{"formula": "delta-NbN", "xc": "DFT (PBE)", "calculated density [g cm⁻³]": 8.232, "average nearest-neighbor distance [Å]": 2.209, "cell parameter a [Å]": 4.418, "d_min(Nb–any atom) [Å]": 2.209, "observed": "density = 8.3 g/cm³ (δ, cubic), a = 4.392 Å (NaCl type)"}
{"formula": "ZnGeN2", "sg": "Ima2", "case": "at 5 GPa", "xc": "DFT (PBEsol)", "near-Fermi-level density of states (DOS, window half-width ≈ 0.2 eV) [states/eV per atom]": 0.114}
{"formula": "GaIn2Sb3", "sg": "P3m1", "case": "-3% uniaxial strain along [0001]", "xc": "DFT (PBEsol)", "near-Fermi-level density of states (DOS, window half-width ≈ 0.2 eV) [states/eV per atom]": 0.041, "energy difference ΔE with respect to the unstrained lattice [meV/atom]": 6.889, "uniaxial stress (+ tensile, − compressive) [GPa]": -2.189}
{"formula": "ordered Hg0.5Zn0.5Te", "sg": "P3m1", "xc": "Stillinger-Weber (force field)", "average volume per atom [Å³/atom]": 31}
{"formula": "WV3Hf9As", "sg": "P6_3/mmc", "xc": "DFT (PBE)", "cell parameter a [Å]": 8.618, "length of lattice vector c [Å]": 8.595}
{"formula": "BiSrSe2F", "case": "2D sheet", "xc": "LAK", "IP [eV]": 5.5}
{"formula": "InBSbAs", "sg": "P3m1", "xc": "DFT (PBE)", "calculated density [g cm⁻³]": 5.646, "average nearest-neighbor distance [Å]": 2.304, "cell parameter a [Å]": 4.001, "length of lattice vector c [Å]": 6.838, "average nearest-neighbor distance at the 3-coordinate Sb site [Å]": 2.421}
{"formula": "ordered NiGe0.25Si0.75", "sg": "Pm", "case": "-1% uniaxial strain along [010]", "xc": "PW91", "near-Fermi-level density of states (DOS, window half-width ≈ 0.2 eV) [states/eV per atom]": 0.316}
{"formula": "SnHfSe2Te2", "sg": "Pm", "xc": "rev-vdW-DF2", "near-Fermi-level density of states (DOS, window half-width ≈ 0.2 eV) [states/eV per atom]": 0.284}
{"formula": "ordered TaWSe2.5Te1.5", "sg": "P3m1", "case": "+3% biaxial strain in the (0001) plane", "xc": "rev-vdW-DF2", "energy difference ΔE with respect to the unstrained lattice [meV/atom]": 21.97, "⟨σ∥⟩ (tension positive) [GPa]": 4.916}
{"formula": "NaHS", "sg": "P2_1/m", "case": "+5.4% shear strain between [001] and [010]", "xc": "DFT (PBEsol)", "average nearest-neighbor distance [Å]": 1.764, "minimum first-shell distance around S [Å]": 1.366, "longest S bond length in the first coordination shell [Å]": 1.366}
{"formula": "MnZn3", "sg": "Cmmm", "xc": "DFT (PBE)", "remark": "not the ground state", "magnetic moment [μB/atom]": 0.6}
{"formula": "NiCeLaO4", "sg": "I4mm", "xc": "PET-OMat-S (machine-learned potential)", "remark": "doubtful: it relaxed to a cell whose proportions differ from the given one's by over 8%", "lowest zone-center optical phonon frequency (negative if imaginary) [1/cm]": 38.92}
{"formula": "Al10TaW", "sg": "P312", "xc": "DFT (r2SCAN)", "remark": "doubtful", "near-Fermi-level density of states (DOS, window half-width ≈ 0.4 eV) [states/eV per atom]": 0.256}
{"formula": "Ge3HfO8", "sg": "Immm", "case": "-1.5% uniaxial strain along [010]", "xc": "DFT (PBEsol)", "cell parameter a [Å]": 6.006, "b-axis length [Å]": 6.249, "length of lattice vector c [Å]": 6.479, "calculated density [g cm⁻³]": 7.161, "average nearest-neighbor distance [Å]": 1.906, "minimum first-shell distance around O [Å]": 1.873}
{"formula": "AlLuO3", "sg": "R3m", "xc": "DFT (PBEsol)", "calculated density [g cm⁻³]": 7.334, "average nearest-neighbor distance [Å]": 1.925, "cell parameter a [Å]": 3.348, "length of lattice vector c [Å]": 17.49, "average nearest-neighbor distance at the 6-coordinate Lu site [Å]": 2.211, "observed": "AlLuO3 (perovskite, Pnma): density = 8.3 g/cm³ (single crystal, Ce-activated)"}
{"formula": "CdMn2ZnTe4", "sg": "Pm", "xc": "DFT (PBEsol)", "magnetic moment [μB/atom]": 1.2}
{"formula": "β-CdP2", "sg": "P43212", "xc": "HSE06@PBE", "calculated energy gap [eV]": 2.2, "observed": "band gap = 2.06 eV (single crystal, 300 K)"}
{"formula": "ordered Ge0.25Si0.75C", "sg": "Cm", "case": "+1.5% shear strain between [001] and [010]", "xc": "GFN1-xTB (tight binding)", "calculated energy gap [eV]": 2.8}
{"formula": "Sn2Ge3Si7", "sg": "Cm", "case": "+1.5% uniaxial strain along [001]", "xc": "GFN1-xTB (tight binding)", "energy difference ΔE with respect to the unstrained lattice [meV/atom]": 2.058, "uniaxial stress (+ tensile, − compressive) [GPa]": 1.751}
{"formula": "ScYN2", "sg": "P4/mmm", "xc": "RPBE", "formation energy from the elements [eV per atom]": -1.8}
{"formula": "CdF2", "case": "2D sheet", "xc": "DFT (PBE)", "remark": "doubtful", "direction-averaged hole mass mh (harmonic mean) [m₀]": 1.931}
{"formula": "Li4Mn3AlO8", "sg": "C2", "xc": "PBE+U", "average volume per atom [Å³/atom]": 9}
{"formula": "D022 Al3Ta", "case": "+1% uniaxial strain along [001]", "xc": "DFT (PBE)", "remark": "without LO-TO splitting", "highest optical phonon frequency at Γ [1/cm]": 350}
{"formula": "Ni6BAs2", "sg": "P-62m", "xc": "MACE-MPA-0 (machine-learned potential)", "lowest zone-center optical phonon frequency (negative if imaginary) [1/cm]": 102.1}
{"formula": "ZnCdMgO3", "sg": "P1", "case": "Cm order with 56% unlike pairs", "xc": "SevenNet-l3i5 (machine-learned potential)", "energy relative to the Cm ordering with 50% unlike pairs [meV/atom]": -20.38}
{"formula": "Fe2CuScS4", "sg": "P4/mmm", "case": "on the lattice of ScCuMn2S4", "xc": "DFT (PBEsol)", "near-Fermi-level density of states (DOS, window half-width ≈ 0.2 eV) [states/eV per atom]": 0.585, "spin polarization near the Fermi level [%]": 6.81, "highest spin moment of any atom [Bohr magnetons]": 2.267}
{"formula": "ZnPdMn2", "sg": "P4/mmm", "case": "on the lattice of Mn2AuZn", "xc": "DFT (PBE)", "magnetic moment [μB/atom]": 2.0}
{"formula": "ordered CdS0.5Se0.5", "sg": "P3m1", "xc": "DFT (PBEsol)", "direction-averaged hole mass mh (harmonic mean) [m₀]": 0.216}
{"formula": "CoVHf2", "sg": "P4/mmm", "xc": "DFT (PBE)", "near-Fermi-level density of states (DOS, window half-width ≈ 0.2 eV) [states/eV per atom]": 1.113, "average vF [10⁵ m/s]": 2.984}
{"formula": "Pb2Ge5C", "sg": "P3m1", "xc": "MACE-MPA-0 (machine-learned potential)", "bulk modulus [GPa]": 53}
{"formula": "Mg3ZnSi2O8", "sg": "R-3m", "xc": "mBJ", "calculated energy gap [eV]": 5.6}